Computed values

- MoCrO5S in Pm, sheet, 1 layer: r²SCAN+rVV10 (remark: doubtful) IP 7.99 eV
- hydrophilite (calcium dichloride), (010) surface plane, 6.5 Å slab: PBE IP 7.80 eV
- Bi3SbSeSTe4, sheet: LAK (remark: doubtful) IP 5.28 eV
- HfSSe in No. 156, 2D form, 2-layer slab: PBE IP 5.70 eV
- berndtite (stannic sulfide) in No. 164, 2D form, 2-layer slab: PBE+D3(BJ) IP 6.73 eV [observed: SnS2 (P-3m1): ionisation energy 6.44 eV (single crystal, 300 K, slight surface contamination, possible band bending, XPS)]
- ordered W0.5Mo0.5S2 in No. 8, 2D form, 2-layer slab: PBE (remark: doubtful) IP 5.37 eV
- ordered Sn0.5Ge0.5Se in No. 26, 2D form, 2-layer slab: LDA (remark: doubtful) IP 4.99 eV
- diarsenic triselenide in No. 12, 2D form, 1-layer-thick film: LDA IP 5.11 eV
- SnGe in R-3m, (0001) surface, 7.2 Å film, hydrogen-capped: PBE IP 4.66 eV
- InAlAsSb in R3m, (11-20) surface, 6.5 Å film: PBE IP 4.93 eV
- alpha-anhydrous magnesium chloride in No. 166, 2D form, 4-layer slab: r²SCAN+D4 IP 8.44 eV
- TiGe2O6(001) slab in No. 5, 11.7 Å slab: PBE IP 8.23 eV
- stishovite (silicon(IV) oxide) in No. 136, (100) surface plane, 4.2 Å slab: r²SCAN+rVV10 IP 9.31 eV [observed: SiO2 (amorphous): ionisation energy 9.4 eV]
- zinc-blende ZnSe(110) slab in No. 216, 12.2 Å slab: PBE IP 5.70 eV [observed: ionisation energy 6.82 eV ((110) face, photothreshold)]
- ordered In0.6Al0.4P0.4As0.6(010) slab in No. 8, 4.1 Å slab: r2SCAN IP 5.69 eV
- ordered PbTe0.5Se0.5(110) slab in No. 26, 12.9 Å slab: LDA IP 4.82 eV
- PbSe in Cmcm, sheet, 1 layer: rev-vdW-DF2 IP 4.65 eV
- Hg2ZnSeTe2 in Imm2, (100) surface, 8.8 Å film: PBEsol IP 5.06 eV
- ScBiSb2Te6 in No. 6, 2D form, 2-layer slab: PBE+D3(BJ) (remark: doubtful) IP 5.32 eV
- wurtzite aluminium arsenide(10-10) slab, 3.5 Å slab: rev-vdW-DF2 IP 5.78 eV [observed: AlAs (F-43m): ionisation energy 6 eV]
- Ga5As4Sb in Cm, (010) surface, 4.1 Å film: PBE IP 5.15 eV
- elpasolite Cs2KScCl6(110) slab in No. 225, 15.7 Å slab: LDA IP 6.65 eV
- Na3Bi in Fm-3m, (110) surface, 10.8 Å film: r2SCAN IP 3.31 eV
- ordered GaAs0.4Sb0.6, slab model of the (100) surface, around 8 Å thick, {110} surface in the parent cubic setting, substitutional N on the outermost As sites: PBEsol IP 4.72 eV
- orthorhombic PdS2 in Pbca, sheet, 2 layers: rVV10 IP 5.36 eV
- SiGe in Cm, (010) surface, 7.9 Å film, hydrogen-capped: PBE IP 4.63 eV
- TiSiC2(11-20) slab in No. 156, 8.0 Å slab: HSE06 IP 4.53 eV
- ordered Ga0.5Al0.5P(11-20) slab in No. 156, 9.7 Å slab: r2SCAN IP 5.90 eV
- InAl2P3(11-20) slab in No. 156, 6.0 Å slab: PBEsol+D3(BJ) IP 5.42 eV
- In6P3Sb2As in Cm, (010) surface, 13.0 Å film: PBEsol IP 4.81 eV
- InSb2Se4Br, sheet: PBEsol IP 5.62 eV
- tin(IV) oxide(100) slab in No. 87, 5.3 Å slab: PBEsol IP 6.91 eV [observed: SnO2 (rutile, P42/mnm): ionisation energy 8.5 eV]